{"compound": "yttrium telluride YTe", "space_group": "P-6m2", "method": "PBEsol", "ρ_calc [g/cm^3]": 6.345, "mean nearest-neighbour distance [Å]": 3.075, "cell parameter a [Å]": 4.043, "c-axis length [Å]": 4.003, "⟨d_NN⟩ (Y site, 6-fold coordination) [Å]": 3.075}
{"compound": "Sc4Se3N", "space_group": "Pm-3m", "method": "PBEsol", "ρ_calc [g/cm^3]": 5.074, "mean nearest-neighbour distance [Å]": 2.602, "cell parameter a [Å]": 5.204, "Se–neighbour distance averaged over the 6 closest atoms [Å]": 2.602, "N–neighbour distance averaged over the 6 closest atoms [Å]": 2.602}
{"compound": "C15 NaAu2", "method": "PBEsol", "ρ_calc [g/cm^3]": 11.66, "mean nearest-neighbour distance [Å]": 2.917, "cell parameter a [Å]": 7.801, "⟨d_NN⟩ (Au site, 6-fold coordination) [Å]": 2.758, "measured": "a = 7.81 Å (Cu2Mg type (C15))"}
{"compound": "Ti2CN", "space_group": "P4/mmm", "method": "PBEsol", "ρ_calc [g/cm^3]": 5.282, "mean nearest-neighbour distance [Å]": 2.123, "C–neighbour distance averaged over the 6 closest atoms [Å]": 2.123, "N–neighbour distance averaged over the 6 closest atoms [Å]": 2.123}
{"compound": "cubic perovskite BaRuO3", "space_group": "Pm-3m", "method": "PBEsol", "ρ_calc [g/cm^3]": 7.589, "mean nearest-neighbour distance [Å]": 2.150, "cell parameter a [Å]": 3.972, "⟨d_NN⟩ (Ru site, 6-fold coordination) [Å]": 1.986, "measured": "a = 4.006 Å (powder X-ray diffraction)"}
{"compound": "cadmium zinc sulfide CdZn2S3", "space_group": "P3m1", "method": "PBEsol", "ρ_calc [g/cm^3]": 4.473, "mean nearest-neighbour distance [Å]": 2.348, "cell parameter a [Å]": 3.885, "c-axis length [Å]": 9.635, "⟨d_NN⟩ (Cd site, 4-fold coordination) [Å]": 2.484}
{"compound": "altaite (PbTe)", "method": "PBEsol", "ρ_calc [g/cm^3]": 8.318, "mean nearest-neighbour distance [Å]": 3.221, "cell parameter a [Å]": 6.442, "⟨d_NN⟩ (Pb site, 6-fold coordination) [Å]": 3.221, "measured": "density 8.219 g/cm³ (NaCl-type), a = 6.454 Å (300 K)"}
{"compound": "L12 TiRh3", "method": "PBEsol", "ρ_calc [g/cm^3]": 10.79, "mean nearest-neighbour distance [Å]": 2.687, "cell parameter a [Å]": 3.800, "⟨d_NN⟩ (Ti site, 12-fold coordination) [Å]": 2.687, "measured": "density 10.51 g/cm³, a = 3.845 Å (annealed at 600 to 900 C)"}